Simulation summary

At the DFT (r2SCAN) level, NaReO(PO4) (space group #15) shows a density of 5.68 g/cm^3 and an E_coh per atom of 5.34 eV atom⁻¹.

According to DFT (r2SCAN), LiMn2SbO6 (space group #146) has a magnetization M of 0.00 μB/atom.

At the DFT (r2SCAN) level, Li2SrIr3 (space group #191) shows a magnetization M of 0.00 μB/atom.

At the r2SCAN+rVV10 level, hafnium molybdate (HfMo2O8) (space group #164) shows a magnetization M of 0.00 μB/atom.

At the r2SCAN+U level, CsNiPO4 (space group #33) shows a magnetization M of 0.00 μB/atom.

According to an optimally tuned hybrid (PBE-based, with a spin-orbit correction), NaBaAs (space group #62) has a computed difference between the minimum direct gap and the fundamental gap with the optimally tuned hybrid functional of 0.00 eV.

At the r2SCAN+rVV10 level, LiHoS2 (space group #166) (remark: 4f moments left out) shows a magnetization M of 0.00 μB/atom.

Experiment gives UGa2 (P6/mmm) a volume of 20.52 Å³/atom (diffraction). At the DFT (r2SCAN) level, UGa2 (space group #191) shows an atomic volume of 21.3 Å^3/atom.

At the r2SCAN+U+rVV10 level, Ni2FeO3F (space group C2/m) shows a ΔE_f of -1.54 eV atom⁻¹.

At the DFT (r2SCAN) level, LaRuGe3 (space group I4mm) shows a density of 7.63 g/cm^3, an energy relative to the most stable decomposition products of -41 meV/atom, an E_coh per atom of 5.03 eV atom⁻¹ and a DOS at E_F of 0.39 per eV per atom.

According to PBEsol+DMFT at 600 K, Ba2FeRuO6 (space group #187) (double counting: following, kelvin: 600) has a share of the density of states projected onto magnetic ions at the poorer edge of that gap of 26 %.

According to DFT (r2SCAN), KCu3Se2 (space group #164) has a ΔE_f of -0.50 eV atom⁻¹.